Relaxed structures from a DFT study of Pt on Mo's site in MoS2 (R3m)

They can include metastable forms and reference structures, such as a clean host or a free molecule. Learned potentials proposed many of the starting structures, and made any amorphous part.

A periodic cell (Mo15PtS32), relaxed in DD-RSH-CAM with forces of up to 0.13 eV/Å left:
48
Lattice="6.3508 -3.6667 -6.1949 0 7.3333 -6.1949 6.3508 3.6667 6.1949" pbc="T T T"
S 6.352 -1.622 -7.859
S 1.757 6.317 -7.859
S 7.959 1.009 -7.77
S 4.849 6.397 -7.772
S 6.365 3.675 -7.739
S 9.542 3.698 -7.684
S 7.975 6.413 -7.688
S 11.225 6.479 -7.481
Mo 7.95 -0.813 -6.26
Mo 3.267 7.291 -6.265
Mo 6.347 1.846 -6.211
Mo 9.525 1.838 -6.186
Mo 4.774 4.579 -6.21
Mo 7.92 4.575 -6.163
Mo 11.085 4.569 -6.083
Mo 9.5 7.299 -6.072
S 6.354 -1.785 -4.763
S 1.61 6.402 -4.767
S 4.763 0.935 -4.66
S 7.934 0.935 -4.668
S 3.186 3.66 -4.669
S 6.326 3.657 -4.653
S 4.771 6.408 -4.666
S 9.474 3.618 -4.61
S 7.869 6.399 -4.606
S 10.932 6.304 -4.48
S 3.214 1.863 -1.572
S 11.096 4.609 -1.559
S 6.372 1.834 -1.543
S 9.525 1.8 -1.489
S 4.768 4.598 -1.533
S 7.921 4.566 -1.52
S 6.316 7.334 -1.499
S 9.531 7.307 -1.549
Pt 0.521 0.304 -0.229
Mo 6.354 0.008 0.002
Mo 7.929 2.733 0.023
Mo 4.784 2.756 -0.015
Mo 11.072 2.808 -0.018
Mo 6.338 5.491 0.021
Mo 9.526 5.496 -0.006
Mo 7.946 8.178 -0.018
S 3.169 1.83 1.472
S 4.756 4.567 1.548
S 7.937 4.575 1.549
S 6.333 1.833 1.551
S 9.544 1.862 1.568
S 6.381 7.32 1.564

A periodic cell (Mo15PtS32, charge +2, net moment 2 μB), relaxed in DD-RSH-CAM with forces of up to 0.13 eV/Å left:
48
Lattice="6.3508 -3.6667 -6.1949 0 7.3333 -6.1949 6.3508 3.6667 6.1949" pbc="T T T"
S 6.351 -1.64 -7.824
S 4.749 0.984 -7.752
S 7.955 0.952 -7.738
S 3.186 3.667 -7.729
S 6.357 3.685 -7.732
S 4.77 6.405 -7.728
S 7.928 6.411 -7.749
S 1.545 6.412 -7.615
Mo 7.936 -0.865 -6.209
Mo 4.76 -0.84 -6.232
Mo 3.173 1.836 -6.19
Mo 6.356 1.856 -6.201
Mo 1.623 4.507 -6.151
Mo 4.773 4.583 -6.183
Mo 7.952 4.588 -6.198
Mo 3.211 7.292 -6.168
Mo 6.361 7.329 -6.192
Mo 9.511 7.309 -6.219
S 6.348 -1.728 -4.692
S 4.763 0.943 -4.662
S 7.95 0.942 -4.667
S 6.37 3.675 -4.654
S 7.96 6.415 -4.654
S 11.173 6.395 -4.72
S 3.215 3.636 -4.622
S 9.526 3.657 -4.649
S 1.692 6.321 -4.578
S 4.796 6.402 -4.631
S 9.52 1.837 -1.554
S 3.175 7.319 -1.552
S 4.744 10.04 -1.557
S 3.167 1.804 -1.525
S 6.345 1.826 -1.539
S 4.77 4.559 -1.535
S 7.939 4.571 -1.537
S 6.372 7.296 -1.519
Pt 12.509 0.267 -0.128
Mo 4.759 2.73 0.002
Mo 7.941 2.737 -0.008
Mo 3.192 5.499 -0.002
Mo 6.357 5.466 0.007
Mo 4.757 8.174 -0.005
S 3.159 1.82 1.536
S 6.358 1.827 1.538
S 9.545 1.83 1.51
S 4.762 4.557 1.542
S 7.945 4.555 1.542
S 6.349 7.288 1.548

A periodic cell (Mo15PtS32, charge -2, net moment 2 μB), relaxed in DD-RSH-CAM with forces of up to 0.16 eV/Å left:
48
Lattice="6.3508 -3.6667 -6.1949 0 7.3333 -6.1949 6.3508 3.6667 6.1949" pbc="T T T"
S 6.324 -1.609 -7.829
S 7.938 1.006 -7.761
S 4.802 6.389 -7.753
S 6.336 3.673 -7.726
S 9.501 3.673 -7.692
S 7.914 6.374 -7.709
S 11.156 6.435 -7.505
Mo 4.732 -0.783 -6.217
Mo 7.949 -0.795 -6.242
Mo 3.177 1.841 -6.193
Mo 9.49 1.838 -6.176
Mo 6.328 1.852 -6.198
Mo 4.742 4.572 -6.197
Mo 7.896 4.565 -6.157
Mo 3.239 7.281 -6.239
Mo 6.331 7.305 -6.18
Mo 11.054 4.506 -6.102
Mo 9.431 7.225 -6.107
S 6.318 -1.755 -4.752
S 1.538 6.365 -4.769
S 4.741 6.397 -4.652
S 7.917 0.941 -4.649
S 4.749 0.961 -4.633
S 3.174 3.648 -4.636
S 9.456 3.613 -4.601
S 6.305 3.656 -4.645
S 7.844 6.368 -4.588
S 10.925 6.292 -4.501
S 11.089 4.65 -1.572
S 9.529 7.297 -1.566
S 8.035 9.961 -1.616
S 3.193 1.843 -1.547
S 6.363 1.814 -1.517
S 9.537 1.758 -1.474
S 4.748 4.579 -1.513
S 7.925 4.554 -1.505
S 6.285 7.308 -1.493
Pt 0.517 0.349 -0.179
Mo 4.762 2.736 0
Mo 7.935 2.72 0.026
Mo 6.332 5.472 0.027
Mo 7.956 8.121 -0.014
S 3.152 1.822 1.49
S 6.336 1.817 1.547
S 9.566 1.808 1.537
S 4.738 4.555 1.549
S 7.941 4.561 1.547
S 6.35 7.3 1.558

A periodic cell (Mo15PtS32, charge -2), relaxed in DD-RSH-CAM with forces of up to 0.13 eV/Å left:
48
Lattice="6.3508 -3.6667 -6.1949 0 7.3333 -6.1949 6.3508 3.6667 6.1949" pbc="T T T"
S 6.293 -1.638 -7.822
S 7.938 0.992 -7.759
S 4.813 6.385 -7.759
S 6.355 3.674 -7.721
S 9.527 3.687 -7.68
S 7.957 6.402 -7.678
S 11.242 6.483 -7.485
Mo 7.906 -0.823 -6.248
Mo 3.198 1.847 -6.197
Mo 6.331 1.838 -6.201
Mo 9.497 1.832 -6.176
Mo 4.752 4.571 -6.199
Mo 7.915 4.57 -6.152
Mo 3.231 7.258 -6.246
Mo 6.325 7.306 -6.178
Mo 11.077 4.526 -6.084
Mo 9.463 7.326 -6.077
S 6.278 -1.806 -4.785
S 1.546 6.347 -4.787
S 7.912 0.92 -4.657
S 4.754 0.949 -4.633
S 3.19 3.644 -4.636
S 9.472 3.619 -4.6
S 6.319 3.651 -4.65
S 4.741 6.39 -4.647
S 7.87 6.388 -4.599
S 10.963 6.319 -4.485
S 3.169 1.835 -1.556
S 11.091 4.635 -1.579
S 9.548 7.293 -1.572
S 8.059 9.938 -1.628
S 6.339 1.816 -1.516
S 9.478 1.783 -1.487
S 4.744 4.575 -1.516
S 7.921 4.569 -1.504
S 6.285 7.312 -1.489
Pt 0.516 0.301 -0.21
Mo 4.743 2.734 -0.002
Mo 7.91 2.732 0.028
Mo 11.007 2.866 -0.022
Mo 6.323 5.475 0.027
Mo 7.974 8.104 -0.019
S 3.125 1.806 1.487
S 6.309 1.818 1.548
S 7.94 4.578 1.542
S 9.508 1.858 1.566
S 4.733 4.548 1.551
S 6.36 7.297 1.562

A periodic cell (Mo15PtS32, charge +1, net moment 3 μB), relaxed in DD-RSH-CAM with forces of up to 0.25 eV/Å left:
48
Lattice="6.3508 -3.6667 -6.1949 0 7.3333 -6.1949 6.3508 3.6667 6.1949" pbc="T T T"
S 6.331 -1.697 -7.777
S 3.214 3.644 -7.752
S 1.699 6.331 -7.786
S 4.813 6.406 -7.753
S 4.762 0.96 -7.75
S 7.959 0.967 -7.743
S 6.375 3.678 -7.729
S 9.533 3.681 -7.724
S 7.95 6.415 -7.729
S 11.179 6.459 -7.605
Mo 7.939 -0.851 -6.219
Mo 3.183 1.838 -6.197
Mo 6.36 1.848 -6.197
Mo 9.535 1.843 -6.186
Mo 11.094 4.542 -6.158
Mo 4.783 4.584 -6.199
Mo 7.95 4.591 -6.181
Mo 3.238 7.296 -6.222
Mo 6.355 7.332 -6.191
Mo 9.471 7.34 -6.158
S 6.322 -1.77 -4.704
S 7.947 0.935 -4.656
S 4.767 0.95 -4.651
S 3.209 3.654 -4.65
S 6.359 3.671 -4.655
S 1.634 6.361 -4.701
S 4.78 6.409 -4.651
S 9.512 3.655 -4.625
S 7.916 6.411 -4.624
S 11.068 6.396 -4.62
S 3.184 1.843 -1.546
S 6.352 1.835 -1.535
S 9.51 1.837 -1.52
S 4.765 4.585 -1.532
S 7.933 4.582 -1.53
S 6.342 7.324 -1.519
Pt 0.374 0.207 -0.104
Mo 4.765 2.748 -0.004
Mo 7.926 2.754 0.008
Mo 11.067 2.832 -0.013
Mo 6.349 5.491 0.008
Mo 7.991 8.171 -0.014
S 3.166 1.828 1.51
S 6.338 1.835 1.542
S 9.52 1.859 1.542
S 4.763 4.571 1.543
S 7.941 4.586 1.542
S 6.37 7.322 1.54
